Calculated properties

With an optimally tuned hybrid (PBE-based), we obtain for sinnerite (Cu₆As₄S₉) a tuned short-range exact-exchange mixing parameter of 24.6 % and a spread of the Wannier function used for tuning of 0.75 Å².

With Boltzmann equation in r2SCAN+rVV10, we obtain for ordered W₀.₇₅Mo₀.₂₅S₂ (space group P-6m2) a r2SCAN BTE coherent share of κ_lat at 300 K of 0.00 %, a κph anisotropy ratio (max/min, 300 K, r2SCAN-BTE) of 104.97, a worst-direction phonon thermal conductivity kph at 300 K (Boltzmann transport, r2SCAN) of 1.75 W/(m K), an average relative linewidth ⟨Γ/ω⟩ at 300 K from the r2SCAN phonon Boltzmann equation of 0.10 % and an isotropically averaged lattice contribution to the thermal conductivity at 300 K (vdW-corrected r2SCAN) of 123.4 W/(m K).

With r²SCAN, we obtain for Mg3TeO6 (space group R-3) an enthalpy of formation of -2.34 eV/atom.

Calculations on VFe4Co (space group P3m1) with PBEsol yield an electron-phonon resistivity at 300 K along the direction of highest conductivity of 27.90 μΩ cm, an average current spin polarisation with electron–phonon scattering alone of -15 %, an absolute value of the average spin polarisation of the phonon-limited current of 15 % and a phonon-limited current spin polarization P, maximized over direction of 24 %.

With r2SCAN, for the best-conducting or the mean polarisation, we obtain for DyMgPd (space group P-62m) (remark: above a zero of ε1 at 3.20 eV that is too damped to count) a lowest plasmon energy ħω_p (highest-conductivity or averaged polarization) of 11.83 eV.

With r²SCAN, we obtain for Tb₅As₄S (space group I4/m) an enthalpy of formation of -1.96 eV/atom.

Calculations on Y3Mg2Os (space group P4/mmm) with r²SCAN yield an incompressibility of 55 GPa.

With the bands' velocities (r2SCAN, with PBEsol's spin-orbit correction), we obtain for HfTa₂N (space group P4/nmm) a ħω_p (r2SCAN, incl. any SOC correction) of 4.42 eV.

Calculations on cubic vanadium nitride with r²SCAN yield a cell volume per atom of 8.9 Å³ per atom. Experimentally, it has a volume of 8.77 Å³/atom (diffraction).

Calculations on ordered MgTe₀.₅Se₀.₅ (space group P-4m2) with r²SCAN yield a density ρ of 3.55 g/cm3, an E_compound − E_competing phases of 24 meV/atom and an atomisation energy per atom of 3.30 eV/atom.

Calculations on SrCaSi (space group Pnma) with optB86b-vdW yield a total magnetic moment per atom of 0.00 Bohr magnetons per atom.

With r²SCAN, we obtain for a (111)-oriented W₂AlB₂ surface (space group Cmmm) a work function of 4.65 eV.

Calculations on K₃V₃O₈ (space group P-3m1) with r²SCAN yield an enthalpy of formation of -2.55 eV/atom.

With PBEsol, we obtain for sudburyite (palladium antimonide) (space group P6₃/mmc) (wavelength: 633, thickness: 10) a b* color value (+ yellow, − blue) of 11, a CIELAB chroma of 12, a solar-weighted absorptance of a planar surface of 28 %, a visible light transmittance of a film 10 nm thick of 30 %, a width of the photon-energy interval showing hyperbolic behaviour of 0.00 eV and a difference in reflectivity between polarization directions at a wavelength of 633 nm of 10 points.

With r²SCAN, we obtain for zinc-blende CoO (space group F-43m) a Λ50 at 300 K (phonon BTE, r2SCAN) of 207.4 nm, a r2SCAN BTE 4ph share of heat-carrying phonon scattering at T = 300 K of 29.8 % and a κL(isotopically pure)/κL(natural) − 1 (r2SCAN, 300 K) of 0.07 %.

With the Bethe-Salpeter equation (on r2SCAN's bands), we obtain for CaTi₄O₉ (space group P4/n) an Eb^BSE (lowest singlet exciton) of 0.978 eV, a singlet–triplet exchange splitting of the lowest exciton of 108.6 meV, a lowest bright exciton oscillator strength for optimally polarised light of 0.41 per nm³, a total oscillator strength of the first bright excitonic transition of 0.27 per nm³, an offset above S1 of the lowest singlet exciton that is not optically dark of 7 meV and an E(first bright exciton) − E(S1) of 7 meV.